First-principles data

1. thallium strontium niobium oxide (TlSr2Nb3O10) (P4/mmm, #123): r2SCAN r2SCAN electronic dielectric constant 4.65
2. zinc-blende GaSb (F-43m): r2SCAN r2SCAN electronic dielectric constant 15.73; vs experimental value: electronic permittivity 14.44 (300 K, reflectance and oscillator fit)
3. mercury gallium selenide (HgGa2Se2) (R-3m, #166): r2SCAN r2SCAN electronic dielectric constant 7.45
4. Mg2Sr2ON2 (R-3m, #166): r2SCAN r2SCAN electronic dielectric constant 4.68
5. CaBAsO5 (C2/c, #15): r2SCAN r2SCAN electronic dielectric constant 3.73
6. Al2O3 (Pbcn): r2SCAN r2SCAN electronic dielectric constant 3.18; vs experimental value: Al2O3 (phase not stated): electronic permittivity 3.05
7. InTlS2-II (R-3m, #166): r2SCAN r2SCAN electronic dielectric constant 8.88; vs experimental value: InTlS2 (C2/c): electronic permittivity 6.55 (in the basal plane, 300 K, Wemple-DiDomenico fit to the visible and near-infrared index)
8. Be2BPN4 (C2221, #20): r2SCAN r2SCAN electronic dielectric constant 4.31
9. Mg2SrBa5Si4O16 (P2, #3): r2SCAN r2SCAN electronic dielectric constant 3.24
10. Ga2Tl2Se3S (Fmm2, #42): r2SCAN r2SCAN electronic dielectric constant 7.90
11. PbScIn9HfB12O36 (P3, #143): r2SCAN r2SCAN electronic dielectric constant 3.50
12. rubidium scandium aluminum fluoride (Rb3Sc2AlF12) (P-1, #2): r2SCAN r2SCAN electronic dielectric constant 2.04
13. zinc beryllium selenide (ZnBe3Se4) (Cm, #8): r2SCAN r2SCAN electronic dielectric constant 5.78
14. Al3TaN4 (P63mc): r2SCAN r2SCAN electronic dielectric constant 7.75
15. indium niobium molybdenum oxide (InNbMoO7) (P-3, #147): r2SCAN r2SCAN electronic dielectric constant 4.04
16. thallium indium selenide (TlInSe2) (R-3m, #166): r2SCAN r2SCAN electronic dielectric constant 11.00
17. AgThPO (R-3m, #166): r2SCAN r2SCAN electronic dielectric constant 9.59
18. InMgBaLiSe4 (I-4, #82): r2SCAN r2SCAN electronic dielectric constant 5.25
19. lanthanum indium oxide (La3In5O12) (Ia-3d, #230): r2SCAN r2SCAN electronic dielectric constant 4.21
20. Sr-Ca-Sn compound SrCaSn (Pnma, #62): r2SCAN r2SCAN electronic dielectric constant 13.05
21. β-GaS (P63/mmc, #194): r2SCAN r2SCAN electronic dielectric constant 5.97; vs experimental value: electronic permittivity 6.54 (beta, hexagonal layered, single crystal, in the basal plane, 300 K, refractive index dispersion from transmission and reflection)
22. Na2Lu4Si9ON16 (Cm): r2SCAN r2SCAN electronic dielectric constant 4.30
23. mercury gallium sulfide (Hg3Ga2S6) (P21, #4): r2SCAN r2SCAN electronic dielectric constant 6.70
24. GaBF4 (Pnma, #62): r2SCAN r2SCAN electronic dielectric constant 2.40